Ga6PN5 [P31m] / WC (remark: doubtful: it includes the strain energy of another functional's geometry) / mixing energy relative to GaP and GaN in the P3m1 structure: 100.5 meV/atom
beta-TaNO [P21/c], neutral O interstitial, 24-atom cell, from the pure elements / SevenNet-l3i5 (machine-learned potential) / defect formation energy: 1.48 eV
Sn2S2SeTe [P3m1], Te-site Br, -2% biaxial strain in the (0001) plane (indexed on the ordered cell), 1 in 4 / PBE+D3(BJ) / density of states N(E) averaged over approximately EF ± 0.4 eV: 0.282 states/eV per atom
RuPd2NiGe2 [P4/nmm], (100) face, 7.3 Å thick film / SevenNet-0 (machine-learned potential) / surface energy: 1.33 J m-2
GeSb2Se4 [R3m] / r2SCAN+rVV10 / harmonic average of the effective mass of holes over crystal directions: 0.151 m₀
LaLuO3 [P21/m], (010) face, 5.6 Å thick film / HSE06@PBE / calculated band-gap energy: 3.89 eV [experiment: LaLuO3 (Pnma): optical gap 5.6 eV (at an unstated temperature, on a single crystal)]
Cu2GaAlO4 [P-3m1], (10-10) face, 7.6 Å thick film / DFT-LDA / electron affinity χ: 4.38 eV
TiTaGe2Si2 [C2] / PET-OMAD-S (machine-learned potential) (remark: without LO-TO splitting) / highest Γ-point phonon frequency: 368 cm^-1